- Y2Cu2O5 [Pna2_1]: r²SCAN+U mass density 5.42 g cm⁻³, E_hull (compound itself excluded from the hull) 20 meV per atom
- AgGaSeS [Cc]: r²SCAN+rVV10 CB to CB+1 separation ΔE at the CBM k-point 1.58 eV, smallest energy separation to the next band among states near the valence band maximum 0.24 eV, effective hole mass mh* along the direction of smallest mass 0.31 m_0, highest hole effective mass in any crystal direction 1.59 m_0, abs(Ev↑ − Ev↓) 0.00 eV, separation ΔE between the top valence band and the next lower band at the hole band edge 0.31 eV
- bismuth antimonate (BiSbO4) [Pnna]: r²SCAN+rVV10 Wulff shape elongation 1.04, ECS flatness 1.07, relative area of the most exposed facet family in the Wulff construction 33 %, average surface energy γ_avg of the Wulff particle 1.16 J/m², energy of formation of a 5 nm nanocrystal -1.459 eV/atom, Wulff crystal sphericity 0.91
- tetragonal lead(II) tungstate: r²SCAN+rVV10 shear modulus 28 GPa, elastic modulus (E) 75 GPa
- BiTaO4 [Pnna]: hybrid DFT (HSE06) atomic volume 13.9 Å3/atom; vs expt.: volume = 13.72 Å³/atom (diffraction)
- (110) CaAg2Te2 surface [Pnma]: r²SCAN+rVV10 specific surface energy 0.50 J/m²
- Pr2Ti3O8I2 [Pbcn]: hybrid DFT (HSE06) (remark: 4f levels left out) calculated electronic band gap 3.15 eV
- SrAl2Se4 [Cccm]: DFT (r2SCAN) net magnetic moment μ 0.00 μ_B/atom
- CuZn2GaTe4 [I-42m]: r²SCAN+rVV10 atomic volume 27.5 Å3/atom
- GeSi2O6 [C2/c]: hybrid DFT (HSE06) calculated Eg^dir 6.82 eV
- Li3ScO3 [R-3]: r²SCAN+rVV10 net magnetic moment μ 0.00 μ_B/atom
- La7Ni16 [I-42m]: DFT (r2SCAN) atomic volume 16.5 Å3/atom; vs expt.: volume = 17.06 Å³/atom (diffraction)